Formula, Symmetry, Case, Method, Remark, Result, experiment
TiSiO4, P-6m2, "neutral O vacancy (next to 2 Si), 36-atom cell, from the pure elements", PBE, -, E_form 5.1 eV, -
Cd2MgSeTe2, P3m1, "neutral tellurium-site vacancy (next to 4 Cd), supercell size: 24 atoms", PBE, -, mean outward displacement of first-shell atoms from the defect site -0.096 angstrom; largest host-atom relaxation distance 1.160 angstrom, -
InGaS2, P3m1, -, PBE+D3(BJ), -, V/N 24 Å³/atom, -
SnSi2GeO8, C2, -, r²SCAN, -, orientationally averaged effective hole mass (harmonic average) 3.447 m₀, -
ordered Sn0.75Ge0.25O2, Cmmm, "neutral oxygen-site vacancy (site 1 of 3), supercell size: 48 atoms, reference: pure elements", MACE-MPA-0 (machine-learned potential), -, E_form 4.4 eV, -
Ta2O5, Cmmm, "(010) surface, 19.5 Å film", PBEsol, -, specific surface energy 0.7 J m-2, -
copper nickel iodide (CuNi2I6), C2/m, -, WC, not the ground state, Fermi-level density of states 0.734 states/eV per atom; spin polarisation in the vicinity of the Fermi level 58.20 %; largest local magnetic moment (spin contribution) 1.118 μB, -
Pt3TeS3Se2, Cm, -, rev-vdW-DF2, doubtful, average DOS within approximately ±0.4 eV of the Fermi level 0.240 states/eV per atom, -
lithium oxide (1 1 1) surface, Fm-3m, slab thickness = 5.3 Å, HSE06@PBE, -, electron affinity (EA) 1.0 eV, -
sodium tin oxide (Na4SnO3), P1, "neutral sodium-site vacancy (site 4 of 4), supercell size: 32 atoms", PBEsol, -, mean outward displacement of first-shell atoms from the defect site 0.260 angstrom; largest host-atom relaxation distance 0.312 angstrom, -
PZT 50/50, P4mm, -, PBE, -, calculated largest Eg near the Fermi energy 2.461 eV; calculated E_gap (HOMO-LUMO) 2.461 eV, -
intermetallic Pt2Ga3, P-3m1, -, MACE-MPA-0 (machine-learned potential), -, V/N 17 Å³/atom, volume 15.95 Å³/atom (diffraction)